Computed values

| compound | symmetry | system | theory | result | lab value |
|---|---|---|---|---|---|
| (001) anatase HfO$_{2}$ surface | - | 5.2 Å thick | DFT (r2SCAN) | IP 6.13 eV | - |
| AlGa$_{2}$N$_{3}$ | Imm2 | neutral V$_{\mathrm{Ga}}$ defect, calculated in a cell of 30 atoms | PBE0@PBE | calculated maximum bandgap in the neighbourhood of the Fermi energy 1.765 eV; calculated HOMO-LUMO gap 1.488 eV; net spin magnetic moment per cell 3 μB; largest on-site spin moment 0.233 μB | AlGa2N3 (alloy, P63mc): band gap = 4.09 eV (film, photoluminescence peak) |